Q: What does DFT (PBE) give for a (11-20) film of Cd2 Cl1 P1 (roughly 9 angstroms thick, using the ordered phase's crystallographic axes, outermost phosphorus atoms replaced by bismuth)?
A: The calculated minimum vertical band gap is 0.718 eV.

In experiments on InP (P63mc), the band gap is 1.42 eV (nanostructure, 300 K, photoluminescence).
Task: estimate the DFT (PBE) result for wurtzite InP (10-10) (d_slab = 10.8 Å).
Answer: calculated minimum vertical band gap 0.957 eV

Task: estimate the DFT (PBE) result for Cd2 Te3 Zn1 (100) (space group No. 119) (d_slab = 4.6 Å).
Answer: calculated minimum vertical band gap 1.934 eV

In the lab, bulk Sb2SeTe2 (alloy, R-3m) shows a band gap of 0.38 eV (4.2 K, infrared transmission).
Q: What does HSEsol give for a sheet of Sb2SeTe2 (space group R3m) (1 layer)?
A: The calculated minimum vertical band gap is 1.155 eV.

In the lab, bulk Ga2O3 (β, C2/m) shows a smallest direct gap of 4.9 eV (ARPES).
Task: estimate the HSE06@PBE result for β-Ga2O3 (100) (d_slab = 6.0 Å).
Answer: calculated minimum vertical band gap 3.987 eV

Task: estimate the vdW-DF-C09 result for As1 B1 In1 P1 (11-20) (space group No. 156) (d_slab = 3.7 Å).
Answer: calculated minimum vertical band gap 1.139 eV

When bulk ZnS (zinc blende, F-43m) is measured, the band gap is 3.7 eV.
Task: estimate the PBE0@PBE result for zinc-blende ZnS (110) (d_slab = 11.4 Å).
Answer: calculated minimum vertical band gap 4.324 eV

Task: estimate the DFT (PBEsol) result for the (11-20) surface of Si2GeSn (space group R3m) (6.1 Å film, hydrogen-capped).
Answer: calculated minimum vertical band gap 1.343 eV

Measurements on B1 N1 (hexagonal (layered), P63/mmc) find a smallest direct gap of 6.42 eV (film, 300 K, photocurrent excitation spectroscopy).
Q: What does DFT-LDA give for a sheet of B1 N1 (space group No. 187) (layer count 3)?
A: The calculated minimum vertical band gap is 4.366 eV.

Task: estimate the HSE06@PBE result for layered LiNbO2.
Answer: calculated minimum vertical band gap 2.430 eV

When Al1 Ga2 N3 (alloy, P63mc) is measured, the band gap is 4.09 eV (film, photoluminescence peak).
Task: estimate the HSE06@PBE result for Al1 Ga2 N3 (100) (space group No. 44) (d_slab = 9.5 Å).
Answer: calculated minimum vertical band gap 3.325 eV

Q: What does DFT (PBE) give for Ca1 H4 Mg1 (100) (space group No. 11) (d_slab = 17.3 Å)?
A: The calculated minimum vertical band gap is 2.908 eV.

Task: estimate the PBE0@PBE result for Al1 As1 Ga2 P2 (010) (space group No. 8) (d_slab = 3.9 Å).
Answer: calculated minimum vertical band gap 3.470 eV

Q: What does HSE06 hybrid DFT give for a (001) film of Ca1 O1 (~14 Å thick, outermost Ca replaced by Sr)?
A: The calculated minimum vertical band gap is 2.821 eV.

As measured, bulk InS (Pnnm) has a smallest direct gap of 2.45 eV (single crystal, 290 K, electroreflectance).
Task: estimate the PBE0@PBE result for a sheet of InS (space group P63/mmc) (3 layers).
Answer: calculated minimum vertical band gap 2.523 eV

In the lab, bulk ZnSnSb2 (chalcopyrite, I-42d) shows a band gap of 0.4 eV.
Q: What does HSE03 give for the (110) surface of ZnSnSb2 (space group I-42d) (4.5 Å film)?
A: The calculated minimum vertical band gap is 1.187 eV.